DFT results

Within MACE-MPA-0+D3(BJ) (machine-learned potential), cubic CdZn₃Se₄ in P-43m is found to have a V/N of 24 Å³ per atom.
Within LDA, tetragonal RuIrNi in I4mm (remark: doubtful: it includes the strain energy of another functional's geometry) is found to have an E_f of 0.1 eV atom⁻¹.
Within LAK, cubic RbCdF₃ in Pm-3m (remark: doubtful) is found to have a harmonic mean of the directional hole effective masses of 0.984 m_e.
monoclinic CuZr in Cm (+3% isotropic strain within the (010) plane) was studied in GGA-PBE, where its V/N equals 18 Å³ per atom.
Within WC, rhombohedral AuRuC₂O₆ in R-3 is found to have an electronic DOS in a window of about ±0.2 eV centered on the Fermi energy of 0.515 states/eV per atom, a spin polarization around the Fermi energy of -63.75 % and a largest local spin magnetic moment μ_spin of 0.511 μB.
A free-standing 2D crystal of Ge₂SSe (biaxial in-plane strain ε = +2%) was studied in GGA-PBEsol, where its energy difference ΔE with respect to the unstrained lattice equals 5.485 meV per atom and its average in-plane stress (tensile positive) equals 1.217 N/m.
YCd in Pm-3m (on the lattice of YZn) was studied in GGA-PBEsol, where its average nearest-neighbor distance equals 3.048 Å and its average of the 8 shortest interatomic distances from the Cd site equals 3.048 Å.
rhombohedral Zn₂SeTe in R3m was studied in LDA, where its c33 equals 105.0 GPa, its c44 equals 21.31 GPa, its Poisson's ratio ν_H in the Hill approximation equals 0.324, its longitudinal wave speed c_L in a polycrystal equals 4.085 km s⁻¹, its polycrystalline transverse sound velocity equals 2.083 km s⁻¹ and its elastic Debye temperature θ_D equals 237.7 K.
Within revPBE, hcp Zn in P6₃/mmc is found to have an in-plane ρλ product of 10.55 10⁻¹⁶ Ω m² and a ρλ along the c-axis of 6.592 10⁻¹⁶ Ω m².
Within revPBE+D3(BJ), AuAl in P21/m (remark: doubtful: it relaxed to a cell whose proportions differ from the given one's by over 8%) is found to have a V/N of 16 Å³ per atom.
tetragonal Ba₂ZrPbO₆ in P4/mmm was studied in HSE06@PBE, where its calculated electronic band gap equals 3.2 eV.
Within r²SCAN, MgFeCo4O8 in I-4m2 is found to have a largest local spin magnetic moment μ_spin of 3.630 μB.
wurtzite GaN in P63mc was studied in PBEsol+D3(BJ), where its V/N equals 11 Å³ per atom. In experiments on GaN (P63mc), the volume is 11.52 Å³/atom (diffraction).
Within GGA-PBE, orthorhombic NbMo₂ in Fmmm is found to have a K_0 of 229 GPa.
NaAlSi in P4/nmm was studied in GGA-PBEsol, where its length of lattice vector a equals 4.103 Å, its c lattice constant equals 7.296 Å, its mass density equals 2.110 g/cm³, its average nearest-neighbor distance equals 2.744 Å, its minimum first-shell coordination distance d_min of Na equals 3.110 Å and its longest Na–X distance (X = first-shell neighbor) equals 3.520 Å. Experimentally, it has a = 4.135, c = 7.379 Å (diffraction).
hexagonal HfZr in P-6m2 (at 3 GPa) was studied in rev-vdW-DF2, where its V/N equals 22 Å³ per atom.
Within GGA-PBE, trigonal Al₄ZrC₄ in P-3m1 (under uniaxial strain of -3% in the [1-100] direction, other dimensions fixed) is found to have an average nearest-neighbor distance of 2.024 Å, a minimum first-shell coordination distance d_min of Al of 1.922 Å and a longest Al–X distance (X = first-shell neighbor) of 2.213 Å.
Within GGA-PBE, half-Heusler MgNiBi is found to have a lowest Γ-point phonon frequency excluding acoustic modes (imaginary reported as negative) of 147.3 cm⁻¹.
tetragonal PbCuPF in P4/mmm was studied in SCAN, where its electronic DOS in a window of about ±0.2 eV centered on the Fermi energy equals 0.189 states/eV per atom and its average Fermi velocity equals 11.00 10⁵ m/s.
Co2CuAl2 in P3m1 was studied in GGA-PBEsol (remark: doubtful), where its electronic DOS in a window of about ±0.2 eV centered on the Fermi energy equals 0.741 states/eV per atom.
rhombohedral MgZnGe₂O₆ in R3 was studied in GGA-PBEsol, where its V/N equals 10 Å³ per atom.
Within LDA, zinc-blende GaP is found to have a K_0 of 90 GPa. Measurements on it find a bulk modulus of 87.4 GPa (zincblende, EXAFS).
Within GGA-PBE, orthorhombic MoMn in Cmmm is found to have a magnetic moment of 0.7 Bohr magnetons per atom.
Within MACE-MPA-0 (machine-learned potential), orthorhombic ScZr₃Si₄ in Imm2 is found to have a V/N of 18 Å³ per atom.